{"formula": "BaPt2GeBi", "sg": "P2_1/m, #11", "xc": "SCAN+rVV10", "calculated VBM–CBM gap [eV]": 0.0}
{"formula": "Mn2RuSn", "sg": "F-43m, #216", "case": "(110) facet, film thickness 6.4 Å", "xc": "PBEsol+DMFT", "calculated VBM–CBM gap [eV]": 0.0}
{"formula": "VCu2", "sg": "P6/mmm", "case": "(10-10) surface, 10.7 Å film", "xc": "OFR2", "calculated VBM–CBM gap [eV]": 0.0}
{"formula": "FrLiPo", "sg": "P4/nmm, #129", "case": "(100) facet, film thickness 7.7 Å", "xc": "PBEsol", "calculated VBM–CBM gap [eV]": 1.3}
{"formula": "Sc5SiSe4", "case": "(100) film, ≈9-Å-thick layer, film plane {310} in the underlying cubic frame, outermost Se exchanged for S", "xc": "WC", "calculated VBM–CBM gap [eV]": 0.0}
{"formula": "ZrSn3Se6Te2", "sg": "P1, #1", "xc": "r2SCAN+D3(BJ)", "calculated VBM–CBM gap [eV]": 0.0}
{"formula": "Mo2RhNi", "sg": "Pmmm, #47", "case": "(110) facet, film thickness 4.4 Å", "xc": "HISS", "calculated VBM–CBM gap [eV]": 0.0}
{"formula": "Ni2GaP", "case": "(010) film, thickness t ≈ 8 Å (ordered-cell indices)", "xc": "LDA", "calculated VBM–CBM gap [eV]": 0.0}
{"formula": "ZrReS4", "sg": "C2/m, #12", "case": "sheet, 2 monolayers", "xc": "r2SCAN+rVV10", "remark": "doubtful: the gap is so narrow that the bands may be crossed or inverted", "calculated VBM–CBM gap [eV]": 0.0}
{"formula": "SrCuCrAs2", "sg": "I-4m2, #119", "case": "(100) facet, film thickness 6.0 Å", "xc": "HSE06", "calculated VBM–CBM gap [eV]": 0.0}
{"formula": "PdAu", "case": "(100) film, about 9 Å thick ({0001} on the underlying hexagonal axes), with Ag for the outermost Au", "xc": "r2SCAN", "calculated VBM–CBM gap [eV]": 0.0}
{"formula": "Cd2Zn4STe2Se3", "sg": "Cm", "xc": "MS0", "calculated VBM–CBM gap [eV]": 1.2}
{"formula": "Zr3Pd5", "sg": "P4/mmm", "xc": "BEEF-vdW", "calculated VBM–CBM gap [eV]": 0.0}
{"formula": "Ag2CuAl4", "sg": "Cm, #8", "xc": "AM05", "calculated VBM–CBM gap [eV]": 0.0}
{"formula": "Ir8Rh", "case": "(100) film, about 8 Å thick ({110} on the underlying cubic axes), with Au for the outermost Ir", "xc": "MS1", "calculated VBM–CBM gap [eV]": 0.0}
{"formula": "Ba2Mg6SiGe2", "sg": "Amm2, #38", "xc": "HSE06", "calculated VBM–CBM gap [eV]": 0.0}
{"formula": "NiGe", "sg": "P4/nmm, #129", "case": "(001) facet, film thickness 14.4 Å", "xc": "HSE06", "calculated VBM–CBM gap [eV]": 0.0}
{"formula": "BiF3", "sg": "Cmcm, #63", "case": "(100) facet, film thickness 9.5 Å", "xc": "HISS+SOC", "calculated VBM–CBM gap [eV]": 5.9}
{"formula": "FeW3", "sg": "Fm-3m, #225", "xc": "rVV10", "calculated VBM–CBM gap [eV]": 0.0}
{"formula": "scheelite ScVO4", "case": "(001) facet, film thickness 13.2 Å", "xc": "mTASK", "calculated VBM–CBM gap [eV]": 3.5, "measured": "bulk ScVO4 (I41/amd): optical gap 3.49 eV (77 K, lowest band of the luminescence excitation spectrum)"}
{"formula": "Sc3Ru2Co", "sg": "Cmmm, #65", "case": "(010) facet, film thickness 6.6 Å", "xc": "r2SCAN", "calculated VBM–CBM gap [eV]": 0.0}
{"formula": "KNa2Sb", "sg": "Fm-3m, #225", "case": "(110) facet, film thickness 10.9 Å", "xc": "HISS", "calculated VBM–CBM gap [eV]": 1.2, "measured": "KNa2Sb (cubic, AlCu2Mn type, Fm-3m): band gap 1.0 eV (p-type)"}
{"formula": "HfTaSnSe6", "sg": "Cm, #8", "xc": "r2SCAN+D3(BJ)-ATM+SOC", "calculated VBM–CBM gap [eV]": 0.0}
{"formula": "NaLi2AgI4", "sg": "I-42m, #121", "case": "(100) facet, film thickness 6.6 Å", "xc": "HSE06", "calculated VBM–CBM gap [eV]": 3.5}